Cu2Sr (space group P6/mmm); r2SCAN; ρ(300 K) for 8 nm × 8 nm wire from r2SCAN 16.8 micro-ohm cm
CNCl (chlorocyanogen) (space group Pmmn); r2SCAN+D4; crystal density 1.72 g/cc; decomposition energy ΔEd (compound minus competing phases) 455 meV/atom
BiF6Rb2Tl (space group Fm-3m); the Bethe-Salpeter equation (on r2SCAN's bands); Eb^BSE (lowest singlet exciton) 0.578 eV; E(first bright exciton) − E(S1) 0.000 meV; total oscillator strength of the first bright excitonic transition 4.33 per nm³; oscillator strength of the first bright exciton along its strongest polarization direction 4.3 per nm³; E(S1) − E(T1) 392.9 meV
rhombohedral AlF6K2Li; r2SCAN+rVV10; atomic volume 12.1 A^3/atom [measured: volume 12.56 Å³/atom (diffraction)]
Cu4Te4Ti (space group P-43m); HSE06; net magnetization 0.00 μB per atom
AuGa4 (space group Ccce); r2SCAN; average C_abs/V of a small sphere in water (λ = 700–1350 nm) 2.0 μm² per μm³; average C_abs/V of a small sphere in water (λ = 400–700 nm) 6.4 μm² per μm³
Br3Cs2Ga2I3 (space group R3m); r2SCAN+rVV10; calculated lowest direct bandgap 2.56 eV
CuEr3S7Si (space group P6_3); r2SCAN, of the electrons alone, at long wavelengths; optical anisotropy Δn 0.056; RI 2.642
BaCs4I6 (space group Immm); r2SCAN; ε∞ 3.23
Cl6Li2Se (space group P-31m); r2SCAN; atomic volume 21.1 A^3/atom
AuZn5 (space group P-62m); r2SCAN; calculated bandgap 0.00 eV
P2PaRu2 (space group P-3m1); r2SCAN; crystal density 9.61 g/cc; decomposition energy ΔEd (compound minus competing phases) 92 meV/atom; crystal binding energy relative to isolated atoms 6.08 eV/atom; density of states at the Fermi energy 0.89 per eV per atom